Calculated properties

PET-OMat-S (machine-learned potential) predicts that Hf2Ti2CrC5 (R-3m) (-2% biaxial strain in the (0001) plane) has an E<sub>strain</sub> of 13.45 meV/atom and a mean in-plane stress (negative in compression) of -10.37 GPa.
PBE predicts that ordered In<sub>0.5</sub>Al<sub>0.5</sub>N (Pmn2<sub>1</sub>, #31) (at a pressure of 3 GPa) has an average volume per atom of 12.8 Å3/atom.
EAM (force field) predicts that Pd4FePt3 (I4/mmm) has a lowest q = 0 optical phonon frequency ν<sub>opt</sub> (minus sign if imaginary) of 71.12 cm^-1.
PBEsol predicts that Ru<sub>7</sub>Co (Im-3m, #229) (remark: doubtful) has an E<sub>f</sub> of 0.61 eV atom⁻¹.
When Ag (P63/mmc) is measured, a = 2.93, c = 4.79 Å (diffraction). When Ag (phase not stated) is measured, the density is 10.5 g/cm³ (293 K, cubic). PBEsol predicts that hexagonal close-packed Ag has a lattice constant a of 2.871 Å, a c lattice constant of 4.679 Å, a density of 10.73 g cm⁻³ and a mean nearest-neighbour distance of 2.867 Å.
PBEsol gives CsAsCl4 (Cmmm) a lowest q = 0 optical phonon frequency ν<sub>opt</sub> (minus sign if imaginary) of -136.2 cm^-1, a relative permittivity ε<sub>r</sub> (electronic contribution, averaged over directions) of 3.470 and a static refractive index n(0) averaged over directions of 1.863.
PBE gives LaCuTi<sub>2</sub>O<sub>6</sub> (P4/mmm, #123) an average volume per atom of 11.8 Å3/atom.
PBEsol gives ordered Ga<sub>0.5</sub>Al<sub>0.5</sub> (R-3m, #166) ((0001)-plane biaxial strain: -1%) (remark: doubtful: the k-mesh, or the interpolation on it, may be too coarse) an average volume per atom of 16.9 Å3/atom.
MACE-MPA-0 (machine-learned potential) predicts that Pt<sub>4</sub>PdNi<sub>3</sub>Si<sub>8</sub> (Pm, #6) ((001)-plane biaxial strain: -0.8%) has an E<sub>strain</sub> of 1.327 meV/atom and a mean in-plane stress (negative in compression) of -1.902 GPa.
MACE-MPA-0 (machine-learned potential) gives MnCoAs (P4/nmm) (+2% biaxial strain in the (001) plane) an average volume per atom of 14.1 Å3/atom.
PET-MAD-S 1.6+D3(BJ) (machine-learned potential) predicts that HgFI (P-4m2) (remark: without LO-TO splitting) has a highest optical phonon frequency at Γ of 356 cm^-1.
PBE+U gives InFe<sub>3</sub>O<sub>6</sub> (C2/m, #12) an average volume per atom of 12.4 Å3/atom.
PBE predicts that Ga<sub>2</sub>NAs (P-4m2, #115) has an E<sub>f</sub> of -0.14 eV atom⁻¹.
SevenNet-0 (machine-learned potential) gives In<sub>2</sub>Ga<sub>3</sub>AlP<sub>6</sub> (P3m1, #156) a lowest q = 0 optical phonon frequency ν<sub>opt</sub> (minus sign if imaginary) of 37.16 cm^-1.
r2SCAN gives Ga<sub>4</sub>N (Pm-3m, #221) a N(E) within ~0.2 eV of E<sub>F</sub> of 0.490 states/eV per atom.
Measurements on unstrained SiC (4-layer polytype, P63mc) find a density of 3.21 g/cm³ (ceramic, sintered, mixed 4H/6H, powder with 0.6 wt% O). PBEsol gives SiC (P6<sub>3</sub>mc, #186) ((0001)-plane biaxial strain: +1%) a lattice constant a of 3.111 Å, a c lattice constant of 40.23 Å, a density of 3.159 g cm⁻³, a mean nearest-neighbour distance of 1.894 Å, a d<sub>min</sub>(Si–first shell) of 1.891 Å and a longest Si–neighbour distance in the first coordination sphere of 1.902 Å.
r2SCAN predicts that KZnP (P63/mmc) (+2% biaxial strain in the (0001) plane, other dimensions held) has a theoretical smallest valence-to-conduction band gap at the same k-point of 1.306 eV.
In experiments on In0.5Ga0.5N (alloy, wurtzite, P63mc), the band gap is 1.75 eV (film, 295 K, optical absorption). LAK predicts that ordered In<sub>0.5</sub>Ga<sub>0.5</sub>N (Cm, #8) has a theoretical smallest valence-to-conduction band gap at the same k-point of 1.009 eV.
PBE predicts that ordered Sn<sub>0.125</sub>Ge<sub>0.875</sub> (Cm, #8) (strained +6.75% in shear between [010] and [100]) has a N(E) within ~0.2 eV of E<sub>F</sub> of 0.055 states/eV per atom, an E<sub>strain</sub> of 11.70 meV/atom and a τ of 2.153 GPa.
WC predicts that vacancy-ordered double perovskite Cs₂PtCl₆ ((001) biaxial strain, ε = +1.5%) has a m<sub>e</sub>* of 0.87 mₑ.
rev-vdW-DF2 predicts that MoSeS (P-3m1) has a hole effective mass (harmonic mean over directions) of 0.842 mₑ.
PBEsol predicts that MgCd4Se2Te3 (I-4m2) (-1.5% uniaxial strain along [110]) has an average volume per atom of 31.1 Å3/atom.
LDA gives FePS<sub>3</sub> (C2/m, #12) a magnetic moment of 0.80 μB per atom.
PBEsol gives a 2D slab of PbZrBr<sub>6</sub> (biaxial strain ε<sub>∥</sub> = +3%) a CBM depth below vacuum of 4.27 eV.
rSCAN gives L12 LuAl3 (Pm-3m) (on the lattice of LuGa3) a Fermi-surface average of v<sub>F</sub> of 8.108 10⁵ m/s.
SevenNet-0 (machine-learned potential) predicts that Sr2TiCrO6 (P4/mmm) has a Voigt–Reuss–Hill shear modulus of 65.32 GPa, a Hill-averaged Young's modulus of 171.2 GPa, an elastic stiffness constant C<sub>11</sub> of 215.5 GPa, an elastic stiffness constant C<sub>12</sub> of 125.6 GPa, an elastic stiffness constant C<sub>13</sub> of 113.2 GPa and an elastic stiffness constant C<sub>33</sub> of 218.9 GPa.
When W (Im-3m) is measured, the shear modulus is 150 GPa (approximate), the Young's modulus is 387 GPa (bcc alpha-W, surface Brillouin spectroscopy), the C11 is 523 GPa (single crystal, 293 K) and the C12 is 205 GPa (cubic, single crystal, 298 K, adiabatic). PBEsol+SOC gives body-centered cubic W a N(E) within ~0.2 eV of E<sub>F</sub> of 0.413 states/eV per atom, a Fermi-surface average of v<sub>F</sub> of 7.832 10⁵ m/s, a Voigt–Reuss–Hill shear modulus of 157.4 GPa, a Hill-averaged Young's modulus of 405.9 GPa, an elastic stiffness constant C<sub>11</sub> of 535.3 GPa and an elastic stiffness constant C<sub>12</sub> of 213.5 GPa.
PBEsol predicts that KBiO<sub>2</sub> (R-3m, #166) has a hole effective mass (harmonic mean over directions) of 2.474 mₑ.
PET-OMat-S (machine-learned potential) gives Ta<sub>2</sub>NbP<sub>3</sub> (P-62c, #190) an average volume per atom of 18.0 Å3/atom.
PBE gives SiTi (I-4m2) a N(E) within ~0.2 eV of E<sub>F</sub> of 0.405 states/eV per atom and a Fermi-surface average of v<sub>F</sub> of 4.016 10⁵ m/s.
When PdS2 (Pbca) is measured, the volume is 18.99 Å³/atom (diffraction). r2SCAN+rVV10 predicts that pyrite-type PdS<sub>2</sub> has an average volume per atom of 17.1 Å3/atom.
HSE06 predicts that vacancy-ordered double perovskite Cs<sub>2</sub>TiCl<sub>6</sub> has a theoretical smallest valence-to-conduction band gap at the same k-point of 3.658 eV.